Computed values

Calculations on Pb4SiGe3 in P3m1 (-1.5% biaxial strain in the (10-10) plane) with r²SCAN (remark: without LO-TO splitting) yield a top optical phonon of 341 cm⁻¹.
With r²SCAN, we obtain for BaCd₂P₂ in I4/mmm, tetragonal a lowest optical phonon at the zone centre (negative if imaginary) of 44.82 cm⁻¹.
With r²SCAN, we obtain for LaNi2Ga in R-3m an energy of formation of -0.5 eV per atom.
Calculations on PbSnGe₃Si₃ in Pm, monoclinic (+2% biaxial strain in (001), no Poisson relaxation) with r²SCAN yield a density of states within about 0.2 eV of the Fermi level of 0.039 states/eV per atom, an energy relative to the unstrained cell of 9.494 meV/atom and a mean in-plane stress, positive in tension of 2.902 GPa.
With DFT-LDA, we obtain for vanadium monoselenide in P6̄m2, hexagonal a volume of 15 Å³ per atom. When VSe (P63/mmc) is measured, the volume is 16.59 Å³/atom (diffraction).
Calculations on SiTe2 in Ibam (-0.75% biaxial strain in the (001) plane) with r²SCAN+D3(BJ) yield a longest distance from Si to its first shell of neighbours of 2.522 Å and a strain normal to the (001) plane of 0.050 %.
With SevenNet-0 (machine-learned potential), we obtain for Ag₂PdMg₄ in R3̄m, rhombohedral a shear modulus (Hill average) of 17.81 GPa, a Young's modulus (Hill average) of 48.06 GPa, an elastic constant C11 of 85.15 GPa, an elastic constant C12 of 48.47 GPa, an elastic constant C13 of 33.02 GPa and an elastic constant C33 of 80.38 GPa.
With rev-vdW-DF2, we obtain for AlTa₂ in P6₃/mmc, hexagonal a volume of 17 Å³ per atom.
Calculations on Rh3Ni in P-6m2 with PET-OMat-S (machine-learned potential) (remark: not the ground state) yield a volume of 13 Å³ per atom.
With HSE, we obtain for BaBO3 in P1 a computed band gap of 5.3 eV.
Calculations on MgCa₄La in P4/mmm, tetragonal (at the lattice parameters of SrCa₄Mg) with DFT-LDA yield a density of states within about 0.2 eV of the Fermi level of 1.786 states/eV per atom.
With r²SCAN, we obtain for ordered Sc₀.₅In₀.₂₅Ga₀.₂₅N in P2/m, monoclinic a shear modulus (Hill average) of 109.2 GPa, a Young's modulus (Hill average) of 278.9 GPa, a Poisson's ratio (Hill average) of 0.277, a longitudinal speed of sound in a polycrystal of 7.638 km/s and a transverse speed of sound in a polycrystal of 4.240 km/s.
Calculations on NbMo₂HfN₄ in Pmm2, orthorhombic with DFT-LDA yield an energy of formation of -1.3 eV per atom.
Calculations on Hf₂ZrSSe₅ in P3m1, trigonal with rVV10 yield a volume of 25 Å³ per atom.
Calculations on Hf2ZrTaSi2 in Fmm2 with GGA-PBEsol yield a bulk modulus of 163 GPa.
With PET-OMat-S (machine-learned potential), we obtain for ordered K₀.₅Na₀.₅InSi in P4mm, tetragonal (remark: without LO-TO splitting) a top optical phonon of 248 cm⁻¹.